Co3Fe5 in Im-3m, cubic, (001) in-plane biaxial strain of +1.6% by DFT-PBEsol => net moment 2.29 μB per atom
AlGa2ScN4 in P3m1, trigonal, at a pressure of 8 GPa by PET-OMAD-S (machine-learned potential) => volume 11.3 Å³ per atom
Co2Ni5Al7 in P2/m, -1.2% biaxial strain in the (010) plane by DFT (LDA) => density of states within about 0.4 eV of the Fermi level 0.501 states/eV per atom, energy relative to the unstrained cell 2.096 meV/atom, mean in-plane stress, positive in tension -2.149 GPa
rutile HfO2 by DFT (LDA) => hole mass (harmonic mean over directions) 1.895 m_e
MoSTe, 2D form, biaxial in-plane strain ε = -1.5% by Stillinger-Weber (force field) => lowest optical phonon at the zone centre (negative if imaginary) 157.7 cm⁻¹
MoW2 in P-3m1, trigonal, (0001) in-plane biaxial strain of +1.5% by PET-MAD-S 1.6 (machine-learned potential) => lowest optical phonon at the zone centre (negative if imaginary) 153.7 cm⁻¹
CoSe, 2D form by DFT (LDA) => density of states within about 0.2 eV of the Fermi level 1.100 states/eV per atom, spin polarisation near the Fermi level 29.33 %, largest spin moment on one atom 0.293 μB
fluorite-type SnO2 in Fm-3m by DFT-PBE => volume 11.4 Å³ per atom [lab value: SnO2 (P42/mnm): volume 11.92 Å³/atom (diffraction)]
Ga4InP5 in R3m, rhombohedral by PET-OMat-S (machine-learned potential) => lowest optical phonon at the zone centre (negative if imaginary) 47.03 cm⁻¹
zincblende GaSb by DFT (LDA) (remark: without LO-TO splitting) => top optical phonon 228 cm⁻¹ [lab value: highest zone-centre phonon 225.6 cm⁻¹ (zinc blende, Raman scattering)]
YbH2 in Pnma, orthorhombic, ε_[100] = +2%, uniaxial by DFT-PBEsol (remark: doubtful) => lattice constant a 5.739 Å, lattice constant b 3.464 Å [lab value: YbH2 (Pnma): a = 5.871, b = 3.561, c = 6.763 Å (diffraction, on the paper's own axes)]
Al2Ru in I4/mmm, tetragonal, (001) in-plane biaxial strain of +1% by optB88-vdW (remark: without LO-TO splitting) => top optical phonon 439 cm⁻¹
Mg4Se3S in Pm-3m, cubic by DFT-PBE => theoretical smallest direct gap 1.880 eV
AlB3N4 in P-6m2, hexagonal, at a pressure of 4 GPa by PBE0 => theoretical smallest direct gap 5.718 eV
rutile TiO2 by PET-OMat-S (machine-learned potential) => energy relative to the P6222 structure -15.02 meV/atom
Cu5In3O4 in Cm, monoclinic, at a pressure of 6 GPa by DFT-PBE => theoretical band gap 0.00 eV
costibite CoSbS in Pmn21, at 7.5 GPa by r2SCAN+rVV10 => density of states within about 0.2 eV of the Fermi level 0.084 states/eV per atom
SiGe in P6_3mc, hexagonal by DFT (r2SCAN) => theoretical band gap 0.59 eV [lab value: Si0.5Ge0.5 (alloy, amorphous): optical gap 1.43 eV (film, hydrogenated a-Si,Ge:H, about 50 at.% Ge, magnetron sputtered, Tauc plot)]
GaIn2Te2Se in Immm, orthorhombic, at a pressure of 1 GPa by DFT (r2SCAN) => longest distance from Se to its first shell of neighbours 3.031 Å, change in volume -1.899 %
CaSr2O3 in P-3m1, trigonal, (0001) in-plane biaxial strain of +2.4% by rigid-ion Morse (force field) => volume 16.2 Å³ per atom
Pd3Fe in Fm-3m by MEAM (force field) => energy relative to the Pm-3m structure 368.5 meV/atom
wurtzite GaN in P63mc, +1.2% biaxial strain in the (0001) plane by GFN1-xTB (tight binding) => lowest optical phonon at the zone centre (negative if imaginary) 96.41 cm⁻¹
matlockite-type LaOCl by DFT-PBEsol => volume 18.9 Å³ per atom [lab value: volume 19.46 Å³/atom (diffraction)]
PtHgIn in P3m1, -1.2% biaxial strain in the (0001) plane by DFT (LDA) => density of states within about 0.2 eV of the Fermi level 0.399 states/eV per atom